Q: What does DFT (PBEsol) give for CsKSb2SSe3 (space group P1) (remark: without LO-TO splitting)?
A: The highest phonon wavenumber at q = 0 (without LO–TO splitting) is 317 cm-1.

Q: What does PET-MAD-S 1.6 (machine-learned potential) give for Ta3P5 (space group Cmcm) (+3% biaxial strain in the (010) plane) (remark: without LO-TO splitting)?
A: The highest phonon wavenumber at q = 0 (without LO–TO splitting) is 447 cm-1.

Q: What does DFT (PBEsol) give for Ru6AlSi (ruthenium aluminum silicide) (space group P4/mmm) (remark: without LO-TO splitting)?
A: The highest phonon wavenumber at q = 0 (without LO–TO splitting) is 302 cm-1.

Q: What does MACE-MPA-0 (machine-learned potential) give for Fe6AlGe (iron aluminum germanide) (space group P4/mmm) (remark: without LO-TO splitting)?
A: The highest phonon wavenumber at q = 0 (without LO–TO splitting) is 327 cm-1.

Q: What does DFT (PBEsol) give for In2Al2PSb3 (space group R3m) (-3% biaxial strain in the (0001) plane) (remark: without LO-TO splitting)?
A: The highest phonon wavenumber at q = 0 (without LO–TO splitting) is 410 cm-1.

Task: estimate the HSEsol result for Al2In2PAsSb2 (space group Fmm2) (+2% uniaxial strain along [100], other dimensions held) (remark: without LO-TO splitting).
Answer: highest phonon wavenumber at q = 0 (without LO–TO splitting) 355 cm-1

Task: estimate the DFT (r2SCAN) result for NiCuTe (nickel copper telluride) (space group F-43m) (at 10 GPa) (remark: without LO-TO splitting).
Answer: highest phonon wavenumber at q = 0 (without LO–TO splitting) 254 cm-1

Task: estimate the hybrid DFT (HSE06) result for TiNbMoCu intermetallic (space group F-43m) (-0.5% biaxial strain in the (001) plane) (remark: without LO-TO splitting).
Answer: highest phonon wavenumber at q = 0 (without LO–TO splitting) 241 cm-1

Task: estimate the hybrid DFT (HSE06) result for ScIrGa2 intermetallic (space group Cmcm) (remark: without LO-TO splitting).
Answer: highest phonon wavenumber at q = 0 (without LO–TO splitting) 229 cm-1

Task: estimate the DFT-LDA result for Cs3HF2 (space group P-3m1) (remark: without LO-TO splitting).
Answer: highest phonon wavenumber at q = 0 (without LO–TO splitting) 724 cm-1

Q: What does CHGNet 0.3.0 (machine-learned potential) give for FeCo2Sb (iron cobalt antimonide) (space group I4/mmm) (-1% biaxial strain in the (001) plane) (remark: without LO-TO splitting)?
A: The highest phonon wavenumber at q = 0 (without LO–TO splitting) is 160 cm-1.

Q: What does PET-MAD-S 1.6 (machine-learned potential) give for IrPdCuGa intermetallic (space group F-43m) (+1% biaxial strain in the (001) plane) (remark: without LO-TO splitting)?
A: The highest phonon wavenumber at q = 0 (without LO–TO splitting) is 217 cm-1.

Task: estimate the HSE06+D3(BJ) result for skippenite (Bi2Se2Te) (space group R-3m) (+2.4% shear strain between [1-100] and [11-20]) (remark: without LO-TO splitting).
Answer: highest phonon wavenumber at q = 0 (without LO–TO splitting) 181 cm-1
Experimentally, unstrained Bi2Se2Te (rhombohedral tetradymite-type, R-3m) has a highest zone-centre phonon of 159 cm⁻¹ (300 K, polarised micro-Raman).

Task: estimate the PET-OMat-S (machine-learned potential) result for Ti2PtAl3 intermetallic (space group P3m1) (remark: without LO-TO splitting).
Answer: highest phonon wavenumber at q = 0 (without LO–TO splitting) 326 cm-1

Task: estimate the EAM (force field) result for Pd5Ag3 (space group Cmmm) (remark: without LO-TO splitting).
Answer: highest phonon wavenumber at q = 0 (without LO–TO splitting) 202 cm-1

Q: What does PET-OMAD-S (machine-learned potential) give for CrB-type YGe (space group Cmcm) (-1.6% biaxial strain in the (001) plane) (remark: without LO-TO splitting)?
A: The highest phonon wavenumber at q = 0 (without LO–TO splitting) is 213 cm-1.

Q: What does hybrid DFT (HSE06) give for TiOs2Sn intermetallic (space group Fm-3m) (on the lattice of TiOs2Ge) (remark: without LO-TO splitting)?
A: The highest phonon wavenumber at q = 0 (without LO–TO splitting) is 291 cm-1.

Task: estimate the HSE06+D3(BJ) result for AsO2 (space group Im-3m) (remark: without LO-TO splitting).
Answer: highest phonon wavenumber at q = 0 (without LO–TO splitting) 749 cm-1

Task: estimate the DFT (PBEsol) result for B6N5P (space group Pmm2) (remark: without LO-TO splitting).
Answer: highest phonon wavenumber at q = 0 (without LO–TO splitting) 1159 cm-1

Q: What does SevenNet-l3i5 (machine-learned potential) give for AgBiOTe (space group P4/nmm) (+2.25% shear strain between [001] and [110]) (remark: doubtful: the differences between the cells may be largely numerical noise or rounding; without LO-TO splitting)?
A: The highest phonon wavenumber at q = 0 (without LO–TO splitting) is 355 cm-1.

Task: estimate the SG4 result for RbNaMg2P2 (rubidium sodium magnesium phosphide) (space group P4mm) (remark: without LO-TO splitting).
Answer: highest phonon wavenumber at q = 0 (without LO–TO splitting) 349 cm-1

Task: estimate the DFT (r2SCAN) result for Ti5Ta intermetallic (space group P-62m) (remark: without LO-TO splitting).
Answer: highest phonon wavenumber at q = 0 (without LO–TO splitting) 281 cm-1

Q: What does optB88-vdW give for α-SnSe (space group Pnma) (remark: without LO-TO splitting)?
A: The highest phonon wavenumber at q = 0 (without LO–TO splitting) is 173 cm-1.

Task: estimate the DFT (PBEsol) result for BaIrNiZn intermetallic (space group R3m) (remark: without LO-TO splitting).
Answer: highest phonon wavenumber at q = 0 (without LO–TO splitting) 243 cm-1

Q: What does r2SCAN+D3(BJ) give for La2CCl2 (space group P-3m1) (remark: without LO-TO splitting)?
A: The highest phonon wavenumber at q = 0 (without LO–TO splitting) is 450 cm-1.

Q: What does DFT (r2SCAN) give for hafnon (HfSiO4) (remark: without LO-TO splitting)?
A: The highest phonon wavenumber at q = 0 (without LO–TO splitting) is 1026 cm-1.
Experiment gives it a highest zone-centre phonon of 1018 cm⁻¹ (Raman spectroscopy).

Task: estimate the GFN1-xTB (tight binding) result for B3AlP3As (space group Amm2) (remark: without LO-TO splitting).
Answer: highest phonon wavenumber at q = 0 (without LO–TO splitting) 701 cm-1

Q: What does DFT (r2SCAN) give for Cd4S3Se (space group I4/mmm) (remark: without LO-TO splitting)?
A: The highest phonon wavenumber at q = 0 (without LO–TO splitting) is 250 cm-1.

Task: estimate the DFT-LDA result for TiCo2In intermetallic (space group Fm-3m) (remark: without LO-TO splitting).
Answer: highest phonon wavenumber at q = 0 (without LO–TO splitting) 239 cm-1

Q: What does r2SCAN+D3(BJ)-ATM give for BeSe2 (beryllium selenide) (space group Pa-3) (remark: without LO-TO splitting)?
A: The highest phonon wavenumber at q = 0 (without LO–TO splitting) is 321 cm-1.

Q: What does hybrid DFT (HSE06) give for Cd2ZnS3 (cadmium zinc sulfide) (space group P6_3mc) (remark: without LO-TO splitting)?
A: The highest phonon wavenumber at q = 0 (without LO–TO splitting) is 332 cm-1.

Q: What does DFT-LDA give for CsScS2 (space group P63/mmc) (-3% uniaxial strain along [1-100]) (remark: without LO-TO splitting)?
A: The highest phonon wavenumber at q = 0 (without LO–TO splitting) is 380 cm-1.